1. 1T-Nb2CS2: r2SCAN, from the optical spectrum Drude plasma frequency 3.89 eV
2. ScSb3O6 (P21): r2SCAN+rVV10 mean atomic volume 17 Å3/atom
3. CuNb2AsS2 (P-3m1): r²SCAN theoretical band-gap energy 0.0 eV
4. HT-LiCoO2, temperature: 300, grain: 20: Boltzmann equation in r2SCAN+U average lattice thermal conductivity at room temperature from the Boltzmann transport equation with r2SCAN+U 30.27 W/(m·K), lattice thermal conductivity along the least conductive direction at room temperature (BTE, r2SCAN+U) 8.46 W/(m·K), κ_L,max/κ_L,min at room temperature from the r²SCAN+U phonon BTE 4.87, average phonon linewidth-to-frequency ratio at room temperature from the Boltzmann transport equation with r2SCAN+U 1.40 %, proportion of κ_lat due to intermode phonon tunnelling at room temperature (Boltzmann transport, r²SCAN+U) 1.00 %, average lattice thermal conductivity at room temperature for a grain size of 20 nm (r2SCAN+U) 12.9 W/(m·K); vs observed: thermal conductivity 4 W/(m K) (polycrystal, 280 K, steady-state)
5. Cs15RbSn8Br12Cl36 (Pmm2): r²SCAN ΔE_f -1.7 eV per atom
6. Cu13Al2SnS16 (Pmm2): r²SCAN lowest of the three principal plasma energies 2.14 eV, plasma frequency anisotropy ω_p,mid/ω_p,max along the principal axes 0.92, solar-weighted absorptance of a planar surface 49 %, daylight transmittance at a film thickness of 200 nm 12 %, localized surface plasmon resonance quality factor −ε_1/ε_2 at 555 nm 0.00, reflectivity R(λ = 555 nm) 6 %
7. TaVO5 (Pnma): r²SCAN frequency of the lowest-lying optical mode -13 cm-1
8. thortveitite-type Sc2Ge2O7: r2SCAN+rVV10 ΔE_f -2.8 eV per atom